Simulation summary

MgHf5N6 in C2/m, no. 12 by DFT (r2SCAN) → formation energy -1.83 eV/atom
Zn8Ta7NbO28 in Cm by r2SCANh → calculated band gap with spin-orbit coupling 4.76 eV, density 6.58 g/cm³, energy above competing phases 101 meV/atom
K2In7Bi in P-4m2, no. 115 by r2SCAN+rVV10 → density 5.88 g/cm³, energy above competing phases 23 meV/atom, cohesive energy 2.51 eV/atom, states at Fermi level 0.32 per eV per atom
Ta2S3 in P2_1/m, no. 11, (10-1) surface by DFT (r2SCAN) → adsorption energy of O by r2SCAN -0.25 eV, adsorption energy of OH by r2SCAN -0.59 eV, adsorption energy of O less that of OH by r2SCAN 0.34 eV
La3ScO6 in R-3, no. 148, C interstitial by the study of a defect (r2SCAN, against HSE06's band edges) → defect's formation energy in mid-gap, under the growth that favours it 4.10 eV, interstitial's formation energy in mid-gap, from its element 4.10 eV
Zr4C3N in R-3m, (01-18) surface by r2SCAN+rVV10 → surface energy 1.92 J/m2
VNiGe in Pnma, no. 62, (210) surface by RPBE → adsorption energy of C by RPBE 2.31 eV
ZnP4 in P41212 by a learned potential, on slabs that it relaxed and DFT didn't → mean surface energy of the equilibrium shape, from slabs that a learned potential relaxed and DFT didn't 0.85 J/m², share of the equilibrium shape on its main form of face, from slabs that a learned potential relaxed and DFT didn't 43 %, flatness of the equilibrium shape, from slabs that a learned potential relaxed and DFT didn't 1, elongation of the equilibrium shape, from slabs that a learned potential relaxed and DFT didn't 1.03, sphericity of the equilibrium shape, from slabs that a learned potential relaxed and DFT didn't 0.96
Cs24Pr7ScO24 in Cm, no. 8 by r2SCAN0 → formation energy -1.96 eV/atom
PbGaO(BO3) in Pnma, no. 62, neutral O vacancy defect by DFT (r2SCAN) → change of the net moment by a vacancy 0.00 μB
Zr4ON in I4_1md, no. 109 by DFT (r2SCAN) → formation energy -1.66 eV/atom
SrAl4 in I4/mmm, no. 139, (112) surface by DFT (r2SCAN) → work function 3.80 eV; vs experiment: SrAl4 (body-centred tetragonal, I4/mmm): work function = 3.05 eV (film, (001) face, UPS secondary electron cutoff)
Pt5InGe in P4/mmm, no. 123, (001) surface, slab: large by RPBE → adsorption energy of H by RPBE -0.34 eV, adsorption energy of S by RPBE -1.731 eV, adsorption energy of H less that of S by RPBE 1.39 eV
Ti3Bi2 in R-3m, (10-11) surface by DFT (r2SCAN) → work function 4.13 eV
Ba3PbO4 in Pmn2_1, no. 31 by DFT (r2SCAN) → volume 20.7 Å³/atom
Pr3HoO6 in R-3 by hybrid DFT (HSE06) (remark: 4f levels left out) → calculated least direct gap 5.46 eV, calculated band gap with spin-orbit coupling 5.40 eV